crystal & space group & functional & result & measured \\
\hline
Fe6NiRh & P4/mmm & r²SCAN & largest atom-resolved magnetic moment 3.07 Bohr magnetons; magnetisation μ$_{0M}$ 2.27 T; abs((N_↑ − N_↓)/(N_↑ + N_↓)) at E$_F$ 46 %; energy by which FM order is favored over the best competing order 145 meV per magnetic atom & - \\
CaMnPd2O6 & C2/m & r2SCAN+U & largest atom-resolved magnetic moment 4.08 Bohr magnetons; magnetisation μ$_{0M}$ 0.00 T; abs((N_↑ − N_↓)/(N_↑ + N_↓)) at E$_F$ 0.0 %; energy by which FM order is favored over the best competing order -5 meV per magnetic atom & - \\
monoclinic LiMnVO$_5$ & C2 & r2SCAN+U & largest atom-resolved magnetic moment 2.50 Bohr magnetons; magnetisation μ$_{0M}$ 0.00 T; energy by which FM order is favored over the best competing order -9 meV per magnetic atom & - \\
GdIr3Si2 & P6/mmm & r²SCAN & largest atom-resolved magnetic moment 7.04 Bohr magnetons; magnetisation μ$_{0M}$ 0.00 T; abs((N_↑ − N_↓)/(N_↑ + N_↓)) at E$_F$ 0.0 %; energy by which FM order is favored over the best competing order -2 meV per magnetic atom & - \\
tetragonal KVO$_2$ & I$\bar{4}$2d & PBE & largest atom-resolved magnetic moment 1.42 Bohr magnetons; magnetisation μ$_{0M}$ 0.36 T; abs((N_↑ − N_↓)/(N_↑ + N_↓)) at E$_F$ 100 %; energy by which FM order is favored over the best competing order 43 meV per magnetic atom & - \\
tetragonal HfCo$_3$B & P4/mbm & r²SCAN & largest atom-resolved magnetic moment 2.03 Bohr magnetons; magnetisation μ$_{0M}$ 0.53 T; abs((N_↑ − N_↓)/(N_↑ + N_↓)) at E$_F$ 8 %; energy by which FM order is favored over the best competing order 8 meV per magnetic atom & - \\
RbCuF4 & P4/mbm & PBE & largest atom-resolved magnetic moment 0.73 Bohr magnetons; magnetisation μ$_{0M}$ 0.00 T; energy by which FM order is favored over the best competing order -55 meV per magnetic atom & - \\
triclinic ArNiF$_4$ & P$\bar{1}$ & r2SCAN+rVV10 & largest atom-resolved magnetic moment 1.08 Bohr magnetons; magnetisation μ$_{0M}$ 0.13 T; energy by which FM order is favored over the best competing order 4 meV per magnetic atom & - \\
Mn3Co3BeB2 & P-6 & PBE & largest atom-resolved magnetic moment 2.50 Bohr magnetons; magnetisation μ$_{0M}$ 1.46 T; abs((N_↑ − N_↓)/(N_↑ + N_↓)) at E$_F$ 31 %; energy by which FM order is favored over the best competing order 62 meV per magnetic atom & - \\
orthorhombic BaMnSb$_2$ & Imm2 & r²SCAN & largest atom-resolved magnetic moment 4.20 Bohr magnetons; magnetisation μ$_{0M}$ 0.00 T; energy by which FM order is favored over the best competing order -304 meV per magnetic atom & BaMnSb2 (I4/mmm): ordered moment = 3.95 μB (for Mn, at 4 K, by neutron diffraction, on a single crystal) \\
tetragonal Cs$_2$MnPdCl$_6$ & P4/mmm & r2SCAN+U+rVV10 & largest atom-resolved magnetic moment 4.44 Bohr magnetons; magnetisation μ$_{0M}$ 0.00 T; abs((N_↑ − N_↓)/(N_↑ + N_↓)) at E$_F$ 0.0 %; energy by which FM order is favored over the best competing order -31 meV per magnetic atom & - \\
rhombohedral MnVF$_6$ & R$\bar{3}$ & PBE & largest atom-resolved magnetic moment 3.99 Bohr magnetons; magnetisation μ$_{0M}$ 0.00 T; energy by which FM order is favored over the best competing order -16 meV per magnetic atom & - \\